Simulation summary

compound  symmetry  case  method  average volume per atom [A^3/atom]  observed
cubic IrCoAl2  No. 225  -  PBEsol  12.4  -
Ti3MoIr2  Cmmm  -0.5% biaxial strain in the (001) plane  HSE06  14.7  -
monoclinic ZrMo2O8 (zirconium(IV) molybdate)  No. 15  -  PET-OMAD-S (machine-learned potential)  12.9  volume = 13.00 Å³/atom (diffraction)
tetragonal K2AlTlTe4  No. 121  -  r2SCAN+D3(BJ)  33.2  -
orthorhombic PbSO  No. 18  -  LDA  20.0  -
tetragonal ScPd2Ag  No. 123  -  HISS  16.4  -
InAlN2  R-3m  at 7.5 GPa  PBEsol  10.1  -
orthorhombic MnIr2  No. 65  -  PBEsol  13.2  -